First-principles data

tetragonal CdSnO2 (P4mm, tetragonal) was studied in MACE-MPA-0+D3(BJ) (machine-learned potential), where its cell volume per atom equals 16.1 Å3/atom.
Within PET-OMAD-S (machine-learned potential), hexagonal ZrCo6Ge6 (P6/mmm, hexagonal) ((11-20)-plane biaxial strain: +1.6%) is found to have a cell volume per atom of 13.0 Å3/atom. As measured, unstrained ZrCo6Ge6 (P6/mmm) has a volume of 13.32 Å³/atom (diffraction).
orthorhombic Al4P3As (Amm2, orthorhombic) was studied in DFT-PBE, where its mass density equals 2.663 g/cc, its average distance from each atom to its closest neighbor equals 2.395 angstrom, its lattice parameter along the a axis equals 3.932 angstrom, its length of lattice vector b equals 7.865 angstrom, its lattice constant c equals 11.12 angstrom and its average distance from the Al site to its 4 nearest neighbors equals 2.408 angstrom.
Within DFT-PBEsol, rhombohedral NiCu5Al2 (R-3m, rhombohedral) ((11-20)-plane biaxial strain: -1%) is found to have a cell volume per atom of 11.7 Å3/atom.
orthorhombic EuIn2Al2 (Imm2, orthorhombic) was studied in DFT-PBEsol, where its mass density equals 6.109 g/cc, its average distance from each atom to its closest neighbor equals 2.810 angstrom, its lattice parameter along the a axis equals 4.507 angstrom, its length of lattice vector b equals 4.566 angstrom, its lattice constant c equals 11.51 angstrom and its average distance from the Eu site to its 16 nearest neighbors equals 3.562 angstrom.
SrCa6Cd (P4/mmm) was studied in DFT (LDA) (remark: doubtful: the k-mesh, or the interpolation on it, may be too coarse), where its D(E) averaged from about 0.2 eV below to about 0.2 eV above E_F equals 0.882 states/eV per atom.
Within PET-OMAD-S (machine-learned potential), hcp Rh (uniaxial [0001] strain of +0.5%) is found to have an elastic strain energy of 0.331 meV per atom and a uniaxial tensile stress (negative in compression) of 1.576 GPa.
Within vdW-DF-C09, hexagonal Mg7Li (P-6m2, hexagonal) ((0001)-plane biaxial strain: -1.5%) is found to have a cell volume per atom of 21.5 Å3/atom.
orthorhombic NaYMn2O6 (Pmn21, orthorhombic) was studied in PBE+U, where its lattice parameter along the a axis equals 7.487 angstrom, its length of lattice vector b equals 5.400 angstrom and its lattice constant c equals 5.249 angstrom.
Within DFT (r2SCAN), hexagonal perovskite CsMgCl3 (+1% biaxial strain parallel to (0001), zero out-of-plane strain) is found to have a hole eff. mass (directional harmonic avg.) of 2.455 m_e.
hcp Nb (P63/mmc, hexagonal) was studied in DFT (LDA), where its cell volume per atom equals 17.6 Å3/atom. In the lab, Nb (Im-3m) shows a volume of 17.98 Å³/atom (diffraction).
LiCrPBr (P3m1) (+3% biaxial strain in the (0001) plane) was studied in DFT-PBE, where its highest spin magnetic moment among all atomic sites equals 2.801 μB.
trigonal MnPdTe2 (P-3m1, trigonal) was studied in DFT-PBEsol, where its lattice parameter along the a axis equals 4.127 angstrom, its lattice constant c equals 5.692 angstrom, its mass density equals 8.237 g/cc, its average distance from each atom to its closest neighbor equals 2.768 angstrom, its shortest Mn–neighbor distance in the first coordination shell equals 2.761 angstrom and its distance from Mn to its farthest first-shell neighbor equals 2.846 angstrom.
Within hybrid DFT (HSE06), orthorhombic MgMnF4 (Cmmm, orthorhombic) (uniaxial [010] strain of +1%) is found to have a net magnetic moment μ of 0.83 μ_B/atom.
Within DFT (r2SCAN), tetragonal Hf3Zr2O10 (I4/mmm, tetragonal) ((001)-plane biaxial strain: -1.5%) is found to have a lattice parameter along the a axis of 3.522 angstrom, a lattice constant c of 25.43 angstrom, a mass density of 9.244 g/cc, an average distance from each atom to its closest neighbor of 2.168 angstrom, a shortest Hf–neighbor distance in the first coordination shell of 2.165 angstrom and a distance from Hf to its farthest first-shell neighbor of 2.167 angstrom.
monoclinic TaNb3N4 (C2, monoclinic) was studied in hybrid DFT (HSE06), where its calculated energy gap equals 0.92 eV.
trigonal Cu2InGaO4 (P-3m1, trigonal) (sheared by +3.38% between the [1-100] and [0001] axes) was studied in SevenNet-l3i5 (machine-learned potential) (remark: without LO-TO splitting), where its ω_max(Γ) equals 691 cm-1.
Within HSEsol, a two-dimensional crystal of AgBiPCl is found to have a calculated energy gap of 1.02 eV.
tetragonal PbTiO3 was studied in DFT (LDA), where its hole eff. mass (directional harmonic avg.) equals 0.436 m_e.
Within hybrid DFT (HSE06), FeSi-type RuSi (P213, cubic) (remark: doubtful: the step to a band edge, which was taken from another method's bands, may not hold here) is found to have a calculated energy gap of 0.77 eV. In experiments on it, the band gap is 0.26 eV (electrical transport).
Within GFN1-xTB (tight binding), orthorhombic W3MoS8 (Pmm2, orthorhombic) is found to have a calculated energy gap of 1.42 eV. Experiment gives Mo0.25W0.75S2 (alloy, P63/mmc) a band gap of 2.27 eV (1 layer, 300 K, scanning tunnelling spectroscopy).
Within PBE0@PBE, monoclinic Li2TeO3 (Cc, monoclinic) ((100)-plane biaxial strain: +1%) is found to have a calculated E_g (direct) of 4.909 eV.
Within rSCAN, cubic GeTe (Fm-3m, cubic) is found to have a calculated energy gap of 0.18 eV. When GeTe (R3m) is measured, the optical gap is 0.8 eV (crystalline, approximate absorption edge, probably Burstein-shifted above the true gap).
Within MACE-MPA-0+D3(BJ) (machine-learned potential), monoclinic AgAsBr4 (C2/m, monoclinic) is found to have a Hill shear modulus of 7.72 GPa, a VRH-averaged elastic modulus E of 20.05 GPa and a Hill-averaged Poisson ratio of 0.298.
rhombohedral Ge2Si3C3Sn2 (R3m, rhombohedral) ((0001)-plane biaxial strain: +2%) was studied in DFT-PBEsol (remark: doubtful: the k-mesh, or the interpolation on it, may be too coarse), where its D(E) averaged from about 0.2 eV below to about 0.2 eV above E_F equals 0.082 states/eV per atom.
Within MACE-MPA-0 (machine-learned potential), orthorhombic Sr4Fe4O11 (Cmmm, orthorhombic) is found to have a cell volume per atom of 12.8 Å3/atom. In experiments on it, the volume is 12.17 Å³/atom (diffraction).
monoclinic PbCdTe2 (C2/m, monoclinic) ((001)-plane biaxial strain: -1%) was studied in DFT-PBE, where its calculated energy gap equals 0.00 eV.
Within DFT-PBEsol, orthorhombic La2TiO5 (Pnma, orthorhombic) ((001)-plane biaxial strain: -2%) is found to have a lattice parameter along the a axis of 10.74 angstrom, a length of lattice vector b of 3.824 angstrom, a lattice constant c of 11.66 angstrom, a mass density of 5.627 g/cc, an average distance from each atom to its closest neighbor of 2.063 angstrom and a shortest La–neighbor distance in the first coordination shell of 2.372 angstrom. Experimentally, La2TiO5 (Pnma) has a = 11.009, b = 3.943, c = 11.406 Å (diffraction, on the paper's own axes). Experimentally, unstrained La2TiO5 (Pnma) has a density of 5500 kg/m³, or 5.5 g/cm³.
A two-dimensional crystal of MoTe4Br (uniaxial strain of +2% in the sheet plane, transverse to the shortest primitive vector) was studied in DFT (r2SCAN), where its elastic strain energy equals 0.494 meV per atom and its uniaxial membrane stress (negative in compression) equals 0.226 N/m.
cubic PtAl (Pm-3m, cubic) (cell parameters taken from NiAl) was studied in PET-MAD-S 1.6 (machine-learned potential) (remark: without LO-TO splitting), where its ω_max(Γ) equals 369 cm-1.
Fe12Pt3Pd (I4/mmm) was studied in DFT (r2SCAN), where its D(E) averaged from about 0.4 eV below to about 0.4 eV above E_F equals 0.846 states/eV per atom, its spin polarisation near the Fermi level equals -70.36 % and its highest spin magnetic moment among all atomic sites equals 3.019 μB.
Within DFT-PBE, zinc-blende ZnS (F-43m) (remark: without LO-TO splitting) is found to have an ω_max(Γ) of 261 cm-1. Measurements on it find a highest zone-centre phonon of 277 cm⁻¹ (Raman scattering at room temperature).